Computed values

Formula & Symmetry & Case & Theory & Remark & Result & experimental value \\
\hline
InAlCl6 & - & S substituting for Cl in a sheet, 1 in 24 & hybrid DFT (HSE06) & - & a 6.267 Å; vertical distance between the top and bottom atoms 2.851 Å; average bond length at the dopant site (2 nearest neighbors) 2.461 Å; relative change in area per atom 0.006 % & - \\
Mg3Y3Ir2Au & - & (10-10) film, about 13 Å thick (on the ordered crystal's own axes), with Sc for the outermost Y & HSE12s & - & WF 3.22 eV & - \\
CoCuSnBi & P3m1 & neutral Cu vacancy, 36-atom cell, from the pure elements & DFT-PBEsol & - & defect formation enthalpy ΔH_f 0.37 eV & - \\
cobalt digermanide (CoGe2) & - & slab model of the (100) surface, roughly 7 Å in thickness, outermost Co sites occupied by Ni & HISS+SOC & - & DOS near E_F (about ±0.2 eV) 0.335 states/eV per atom & - \\
BaPbVO4 & Cmcm & - & r2SCAN+rVV10 & doubtful: it includes the strain energy of another functional's geometry & ΔH_mix relative to Ba2VO4 (I4/mmm) and Pb2VO4 (I4/mmm) 2.823 meV atom⁻¹ & - \\
TaNb8 & I4/mmm & - & mBEEF & - & DOS near E_F (about ±0.2 eV) 1.475 states/eV per atom & - \\
Ga2Al2NP3 (11-20) & P3m1 & 3.7 Å thick film & DFT (r2SCAN) & - & electron affinity χ 3.42 eV & - \\
MgPt8 & I4/mmm & - & EAM (force field) & without LO-TO splitting & highest-frequency Γ mode without LO–TO splitting 373 cm⁻¹ & - \\
Ca4IrCu & C2/c & (001) surface, 10.6 Å film & DFT (r2SCAN) & - & DOS near E_F (about ±0.2 eV) 0.622 states/eV per atom & - \\
Ga3BAs4 & P1 & - & hybrid DFT (HSE06) & - & theoretical largest spacing between adjacent energy levels near the Fermi level 1.052 eV; theoretical occupied-unoccupied gap 1.052 eV & - \\
Sn2PtS5Se & - & neutral S monovacancy (V_S) (site 3 of 5) in a sheet, 27-site supercell, all Δμ = 0 relative to the elemental phases & r2SCAN+SOC & doubtful: it includes the strain energy of another functional's geometry & defect formation enthalpy ΔH_f 2.06 eV & - \\
La5NiTe2 & Pbam & (010) surface, 12.5 Å film & DFT-PBEsol & - & DOS near E_F (about ±0.2 eV) 1.289 states/eV per atom & - \\
Ba2SrAu6 (10-10) & P6/mmm & 14.3 Å thick film & r2SCAN+SOC & doubtful: it includes the strain energy of another functional's geometry & surface energy 0.75 J/m^2 & - \\
Mg9LaSc2 & C2/m & Ti at the Sc position (Ti_Sc), substitution level 1/6 & DFT-PBEsol & - & DOS near E_F (about ±0.4 eV) 0.876 states/eV per atom; DOS spin polarization near E_F 3.68 %; total magnetization of the cell 3.313 μ_B; largest local magnetic moment (spin contribution) 1.693 μ_B & - \\
cadmium silicon phosphide (CdSiP2) & I-42d & (110) facet, 18.0 Å thick film & HISS+SOC & - & electron affinity χ 4.12 eV & - \\
SiSbSe3 & R-3 & sheet, 1 layer & r2SCAN+D3(BJ) & - & electron affinity χ 4.13 eV & - \\
Bi2S2Te & R3m & sheet, 1 layer & rev-vdW-DF2 & - & formation energy -0.33 eV atom⁻¹ & - \\
SrGaN (100) & P4/nmm & 7.5 Å thick film & DFT-PBEsol & - & surface energy 0.95 J/m^2 & - \\
Pd7Cu4Ga & P-3m1 & (10-10) surface, 7.3 Å film & DFT (r2SCAN) & doubtful & DOS near E_F (about ±0.2 eV) 0.485 states/eV per atom & - \\
Fe4IrCoSi2 & P-4m2 & - & mBEEF & - & DOS near E_F (about ±0.4 eV) 0.308 states/eV per atom; DOS spin polarization near E_F 38.75 %; largest local magnetic moment (spin contribution) 2.895 μ_B & - \\
Pd4Ag (001) & Immm & 20.8 Å thick film & DFT (r2SCAN) & - & WF 4.95 eV & - \\
TaP & I41md & Bi substituting for P, 1 in 18 & DFT (r2SCAN) & - & substitutional energy 4.57 eV & - \\
In5Ga3Se4S4 & P3m1 & neutral Ga vacancy (site 2 of 3), 48-atom cell, from the pure elements & rVV10 & - & defect formation enthalpy ΔH_f 2.82 eV & - \\
Ti2VMoC4 & R3m & W substituting for V, 1 in 4 & DFT (r2SCAN) & - & DOS near E_F (about ±0.4 eV) 0.341 states/eV per atom & - \\
YNi4Al & Cmmm & neutral Y monovacancy (V_Y), 36 atoms per supercell & SOGGA & - & DOS near E_F (about ±0.4 eV) 0.829 states/eV per atom & - \\
Bi2O2BrI & P4mm & 2D form, number of layers: 1 & HSE06+D3(BJ) & - & theoretical energy band gap 2.31 eV & bulk Bi2O2BrI (alloy, P4/nmm): band gap = 1.86 eV (optical absorption edge) \\
K2CdSbH & P2_1/m & - & DFT (r2SCAN) & doubtful & directional harmonic mean hole mass ⟨1/m_h*⟩⁻¹ 0.433 m_e & - \\
La2Ni2Ga (010) & C2/c & 5.5 Å thick film & HSEsol & - & theoretical energy band gap 0.00 eV & - \\
Li2CaHfF8 & I-4 & neutral H interstitial (H_i), 24 atoms per supercell & DFT-PBEsol & - & theoretical largest spacing between adjacent energy levels near the Fermi level 2.732 eV; theoretical occupied-unoccupied gap 2.732 eV & - \\
NbCo4Ag & F-43m & neutral Ag vacancy, 24-atom cell, from the pure elements & DFT-PBEsol & - & defect formation enthalpy ΔH_f 1.87 eV & - \\
NaBa4B3N6 & Im-3m & - & hybrid DFT (HSE06) & - & theoretical largest spacing between adjacent energy levels near the Fermi level 3.213 eV; theoretical occupied-unoccupied gap 3.213 eV & - \\
Ti2Ni2Ga & P4/mbm & - & DFT-PBEsol & - & bulk elastic modulus 165 GPa & - \\